* RbBiMnSe3 (P21/m, monoclinic): HSE06 hybrid DFT calculated smallest direct gap 2.35 eV, calculated band gap with SOC 1.67 eV
* TmP5O14 (C2/c, monoclinic): r2SCAN meta-GGA (remark: 4f levels left out) calculated smallest direct gap 6.35 eV
* Ce3NbO7 (Cmcm): HSE06 hybrid DFT calculated smallest direct gap 2.06 eV
* Rb3La2SmTe6 (C2/m, monoclinic): r²SCAN+rVV10 (remark: 4f levels left out) calculated smallest direct gap 2.19 eV
* Mg2SnSiAs4 (I-4, tetragonal): GW (G0W0@r²SCAN) calculated smallest direct gap 2.12 eV, QP weight at the VBM 0.77, quasiparticle weight at the conduction band minimum 0.78, calculated band gap with SOC 2.05 eV, calculated SOC-corrected minimum direct gap 2.05 eV
* Sr2CuTaO6 (C2/m, monoclinic): r2SCAN meta-GGA calculated smallest direct gap 0.59 eV, calculated band gap with SOC 0.53 eV
* BaAg2ZrBr8 (P-1, triclinic): r²SCAN+rVV10 calculated smallest direct gap 1.96 eV
* Rb2LiCoBr6 (P-3m1, trigonal): r²SCAN+U+rVV10 calculated smallest direct gap 0.80 eV
* PSe (C2/m, monoclinic): HSE06 hybrid DFT calculated smallest direct gap 1.81 eV, calculated band gap with SOC 1.39 eV
* C8H3Cl2CuNO4 (P21/c, monoclinic): HSE06 hybrid DFT calculated smallest direct gap 1.94 eV
* Ga23O27N5 (P1, triclinic): HSE06 hybrid DFT calculated smallest direct gap 2.37 eV, calculated band gap with SOC 2.37 eV
* Ca2YbAsCl3 (P4/mmm): HSE06 hybrid DFT calculated smallest direct gap 1.80 eV, calculated band gap with SOC 1.39 eV, calculated SOC-corrected minimum direct gap 1.39 eV
* BaBePH (P3m1, trigonal): r2SCAN meta-GGA calculated smallest direct gap 2.39 eV
* christelite (Cu2Zn3(SO4)2(OH)6·4H2O): HSE06 hybrid DFT calculated smallest direct gap 4.56 eV
* Ga3AlO6 (R-3): HSE06 hybrid DFT calculated smallest direct gap 5.42 eV, calculated band gap with SOC 5.28 eV [experiment: Al0.5Ga1.5O3 (alloy, monoclinic beta, C2/m): band gap = 5.15 eV (film, XPS energy loss onset)]
* BeSnN2 (Pna21, orthorhombic): GW (G0W0@r²SCAN) calculated smallest direct gap 2.80 eV, QP weight at the VBM 0.77, quasiparticle weight at the conduction band minimum 0.80, calculated band gap with SOC 2.80 eV, calculated SOC-corrected minimum direct gap 2.80 eV
* CH3O4PZn (R-3, rhombohedral): HSE06 hybrid DFT calculated smallest direct gap 6.88 eV, calculated band gap with SOC 6.80 eV
* BaAg2HfS4 (I222): HSE06 hybrid DFT calculated smallest direct gap 2.23 eV, calculated band gap with SOC 1.82 eV, calculated SOC-corrected minimum direct gap 2.22 eV
* Na2SrOsO6 (P21/c, monoclinic): HSE06 hybrid DFT calculated smallest direct gap 2.33 eV, calculated band gap with SOC 2.05 eV, calculated SOC-corrected minimum direct gap 2.25 eV
* WMo3Te4Se4 (P3m1, trigonal): HSE06 hybrid DFT calculated smallest direct gap 0.63 eV, calculated band gap with SOC 0.32 eV, calculated SOC-corrected minimum direct gap 0.32 eV
* CuCoS2 (R-3m): HSE06 hybrid DFT calculated smallest direct gap 2.53 eV, calculated band gap with SOC 1.27 eV
* Cs2AgCrCl6 (P-3m1, trigonal): HSE06 hybrid DFT calculated smallest direct gap 3.10 eV
* Tl2Al2Sb2O7 (P-3m1): HSE06 hybrid DFT calculated smallest direct gap 4.12 eV, calculated band gap with SOC 4.00 eV, calculated SOC-corrected minimum direct gap 4.05 eV
* MnPtCl6 (C2): HSE06 hybrid DFT calculated smallest direct gap 2.74 eV, calculated band gap with SOC 2.55 eV